Within PBEsol+D3, sphalerite (ZnS) (at 3 GPa) is found to have a V/N of 19 Å^3/atom. Experiment gives ZnS (F-43m) at ambient pressure a volume of 20.51 Å³/atom (diffraction).
trigonal SiC (space group P3m1) was studied in PET-OMAD-S (machine-learned potential), where its V/N equals 10 Å^3/atom. When SiC (R3m) is measured, the volume is 10.33 Å³/atom (diffraction).
Within PBEsol, hexagonal Ru2Si (space group P-62m) is found to have a V/N of 13 Å^3/atom.
hexagonal NbRh (space group P6_3/mmc) was studied in r2SCAN, where its V/N equals 18 Å^3/atom. When NbRh (P4/mmm) is measured, the volume is 15.38 Å³/atom (diffraction).
Within SevenNet-0 (machine-learned potential), hexagonal CsTiBr3 (space group P6_3/mmc) is found to have a V/N of 33 Å^3/atom. Experimentally, it has a volume of 32.27 Å³/atom (diffraction).
Within r2SCAN, OsO2 (space group P42/mnm) is found to have a V/N of 11 Å^3/atom. In experiments on it, the volume is 10.75 Å³/atom (diffraction).
tetragonal InAl2As2Sb (space group I-4m2) was studied in RPBE, where its V/N equals 28 Å^3/atom.
ZnTe (at 0.5 GPa) was studied in PBE+U, where its V/N equals 29 Å^3/atom. In the lab, ZnTe (F-43m) at ambient pressure shows a volume of 28.08 Å³/atom (diffraction).
tetragonal TaW2 (space group I4/mmm) was studied in PBEsol, where its V/N equals 16 Å^3/atom.
tetragonal PtS (-0.75% uniaxial strain along [001]) was studied in PBEsol, where its V/N equals 18 Å^3/atom. As measured, unstrained PtS (P42/mmc) has a volume of 18.36 Å³/atom (diffraction).
Within LDA, hexagonal CdS is found to have a V/N of 24 Å^3/atom. In experiments on it, the volume is 25.12 Å³/atom (diffraction).
Within PET-MAD-S 1.6+D3(BJ) (machine-learned potential), tetragonal ScAlN2 (space group P-4m2) (-1.6% biaxial strain in the (001) plane) is found to have a V/N of 12 Å^3/atom.
Within r2SCAN, A7 Sb (-2% biaxial strain in the (10-10) plane) is found to have a V/N of 31 Å^3/atom. Experiment gives unstrained Sb (R-3m) a volume of 29.96 Å³/atom (4 K, diffraction).
zeta′-Au5Sn (+0.8% uniaxial strain along [0001]) was studied in MACE-MPA-0 (machine-learned potential), where its V/N equals 19 Å^3/atom. Measurements on unstrained Au5Sn (R32) find a volume of 17.88 Å³/atom (diffraction).
trigonal TiPtAl2 (space group P3m1) was studied in r2SCAN, where its V/N equals 16 Å^3/atom.
Within LAK, A15 V3Ir is found to have a V/N of 14 Å^3/atom. Experimentally, it has a volume of 13.70 Å³/atom (diffraction).
InSb was studied in PET-OMAD-S (machine-learned potential), where its V/N equals 35 Å^3/atom. When InSb (F-43m) is measured, the volume is 34.12 Å³/atom (diffraction).
Within PBEsol, hcp Lu is found to have a V/N of 28 Å^3/atom. Experiment gives it a volume of 29.50 Å³/atom (diffraction).
cubic HgF2 (at 3 GPa) was studied in MACE-MPA-0 (machine-learned potential), where its V/N equals 15 Å^3/atom. As measured, HgF2 (Fm-3m) at ambient pressure has a volume of 14.17 Å³/atom (diffraction).
perovskite-type LaRh3B was studied in LDA, where its V/N equals 15 Å^3/atom. In the lab, it shows a volume of 15.27 Å³/atom (diffraction).
Within PBEsol, cubic BeWO4 (space group F-43m) is found to have a V/N of 20 Å^3/atom.
C49 HfSi2 was studied in LDA, where its V/N equals 16 Å^3/atom. In the lab, it shows a volume of 16.23 Å³/atom (diffraction).
Within MEAM (force field), Li (space group Im-3m) (at 3 GPa) is found to have a V/N of 18 Å^3/atom. Experiment gives Li (Im-3m) at ambient pressure a volume of 21.61 Å³/atom (293 K, diffraction).
cubic Sc3PbC (space group Pm-3m) was studied in LDA, where its V/N equals 18 Å^3/atom.
cubic LiBaF3 (space group Pm-3m) was studied in PBEsol, where its V/N equals 13 Å^3/atom.
CrB-type NbB (space group Cmcm) was studied in LDA, where its V/N equals 11 Å^3/atom. In experiments on it, the volume is 11.39 Å³/atom (diffraction).
Within CHGNet 0.3.0 (machine-learned potential), zinc-blende SiGe (-1% biaxial strain in the (001) plane) is found to have a V/N of 22 Å^3/atom.
Within PET-MAD-S 1.6 (machine-learned potential), rock-salt NbC (space group Fm-3m) (at 1.5 GPa) is found to have a V/N of 11 Å^3/atom. In the lab, NbC (Fm-3m) at ambient pressure shows a volume of 11.16 Å³/atom (diffraction).
zinc-blende CdTe (space group F-43m) (at 8 GPa) was studied in LDA, where its V/N equals 29 Å^3/atom. Experimentally, CdTe (F-43m) at ambient pressure has a volume of 34.01 Å³/atom (diffraction).
Within optB88-vdW, Ga2InN3 (space group I-4m2) is found to have a V/N of 13 Å^3/atom.
Within MS2, CsCl-type RuAl (at 6 GPa) is found to have a V/N of 13 Å^3/atom. Measurements on RuAl (Pm-3m) at ambient pressure find a volume of 13.39 Å³/atom (diffraction).
orthorhombic TiAl2 (space group Cmcm) was studied in PBEsol, where its V/N equals 16 Å^3/atom. In the lab, TiAl2 (Cmmm) shows a volume of 16.09 Å³/atom (diffraction).